{"formula": "RbMnSbCl6", "sg": "P312", "xc": "r2SCAN+SOC", "orbital magnetic moment of manganese with spins along c [μB]": 0.005, "orbital magnetic moment of manganese with spins along the a axis [μB]": 0.005}
{"formula": "α-GeTe", "sg": "R3m", "xc": "HSEsol", "isotropic shear modulus [GPa]": 32.8, "E (polycrystalline average) [GPa]": 78.1, "orientation-averaged Poisson's ratio": 0.189, "elastic stiffness c11 [GPa]": 107, "elastic stiffness c12 [GPa]": 20.1, "elastic stiffness c13 [GPa]": 24.0, "experiment": "shear modulus = 23.4 GPa (ultrasonic pulse-echo time of flight), Young's modulus = 50.9 GPa (resonant ultrasound spectroscopy at room temperature), Poisson's ratio = 0.25 (rhombohedral, ceramic, 300 K, derived from ultrasonic sound velocities)"}
{"formula": "CaIrPdGa2", "sg": "P4/nmm", "xc": "r2SCAN", "magnitude of e²qQ/h at the Ir site [MHz]": 231, "highest-frequency Ir NQR line [MHz]": 116}
{"formula": "Ba2RhIrIn4", "sg": "Amm2", "case": "193Ir Mössbauer spectrum", "xc": "r2SCAN", "ΔEQ(Ir) [mm/s]": 3.40, "main component Vzz of the EFG tensor at Ir [×10²¹ V/m²]": 22.0, "ηQ(Ir)": 0.15}
{"formula": "Y3TaO7", "sg": "C2221", "case": "Fe on Ta's site, in the growth that favours it most", "xc": "r2SCAN with HSE06 band edges", "remark": "further charges may be stable", "ΔHf (EF = E_VBM + Eg/2) [eV]": -0.33}
{"formula": "MnIr6Al5", "sg": "Cmmm", "xc": "r2SCAN+SOC", "E_MAE [meV per magnetic atom]": 0.36, "magnetic anisotropy field HK [T]": 2.7}
{"formula": "diamond cubic Si", "sg": "Fd-3m", "case": "Gd on Si's site, in the growth that favours it most", "xc": "r2SCAN with HSE06 band edges", "formation energy at the VBM for charge state +1 [eV]": 3.91}
{"formula": "Sr4PS2", "sg": "Cmcm", "xc": "r2SCAN+rVV10", "V/N [Å³ per atom]": 30.1}
{"formula": "tetragonal barium tungstate", "case": "O-site F, growth conditions most conducive to defect formation", "xc": "r2SCAN with HSE06 band edges", "ΔHf (EF = E_VBM + Eg/2) [eV]": 0.52}
{"formula": "monolayer BiOI on Ru(11-20)", "xc": "r2SCAN+rVV10 with HSE06 band edges", "remark": "this method failed a lab check: a barrier's change between two contacts, against spectra", "ΦBn [eV]": -0.616}
{"formula": "CaV2O6", "sg": "C2/m", "case": "on the r2SCAN structure", "xc": "G₀W₀@r2SCAN", "calculated min. direct gap [eV]": 4.97}
{"formula": "WMoRhPt", "sg": "Pmmm", "xc": "r2SCAN", "main component Vzz of the EFG tensor at Pt [×10²¹ V/m²]": -8.03, "ηQ(Pt)": 0.20}
{"formula": "Ba2CaZn", "sg": "P4/mmm", "xc": "r2SCAN", "main component Vzz of the EFG tensor at Ba [×10²¹ V/m²]": -0.38, "ηQ(Ba)": 0.00, "magnitude of e²qQ/h at the Ba site [MHz]": 2.17, "highest-frequency Ba NQR line [MHz]": 1.09, "main component Vzz of the EFG tensor at Ca [×10²¹ V/m²]": 0.12, "ηQ(Ca)": 0.00}
{"formula": "Ba3Pu2O5S2", "sg": "Cmcm", "xc": "r2SCAN", "magnetic moment [μ_B/atom]": 0.67}
{"formula": "K6Br5", "sg": "C2/m", "xc": "r2SCAN+rVV10 shifted to the HSE06 gap", "n(0)": 1.89, "electronic part of the relative permittivity (εel)": 3.57, "refractive index at 589 nm": 1.62, "double refraction at long wavelengths": 0.045, "birefringence at 589 nm": 0.418, "energy at which direct absorption first reaches 1 per micrometre [eV]": 0.98}
{"formula": "NaW2O5(AsO4)", "sg": "P212121", "case": "As vacancy defect", "xc": "r2SCAN with HSE06 band edges", "remark": "further charges may be stable", "(-1/-2) defect level above the top of the valence band [eV]": 2.02, "(-1/-2) defect level below the bottom of the conduction band [eV]": 1.20}